According to GGA-PBE, PtNiAl (space group P3m1, trigonal) has a theoretical density of 11.29 g cm⁻³, a mean nearest-neighbour distance of 2.493 Å, an a of 2.809 Å, a c-axis lattice parameter of 6.043 Å and a mean bond length between the Ni site and its 12 nearest neighbours of 2.694 Å. At the BLYP level, TiHI (space group P63/mmc, hexagonal) shows a DOS near EF (about ±0.2 eV) of 1.068 states/eV per atom, a spin polarization around the Fermi energy of 98.26 % and a largest atomic spin magnetic moment of 1.581 μB. According to optB86b-vdW, AlB3N4 (space group Amm2, orthorhombic) has an electron band mass of 0.91 m_0. At the GGA-PBEsol level, NbMo3N4 (space group P2/m) shows a volume of 10.0 Å3/atom. At the r²SCAN level, La2MnNiO6 (space group Fm-3m, cubic) shows a magnetization M of 0.50 μB per atom. In experiments on La2MnNiO6 (P21/c), the saturation moment per atom is 0.42 μB (polycrystal, magnetization at 5 K). According to GGA-PBE, Nb9Fe4Ge (space group I4/mcm, tetragonal) has a largest atomic spin magnetic moment of 1.620 μB. At the r²SCAN level, CuPt-ordered InGaSb2 (space group R3m) (-1.5% biaxial strain in the (0001) plane) shows a lowest Γ-point phonon frequency excluding acoustic modes (imaginary reported as negative) of 38.68 cm-1. According to PET-MAD-S 1.6 (machine-learned potential), GaAlInP3 (space group P3m1, trigonal) has a heat of formation of -0.51 eV atom⁻¹.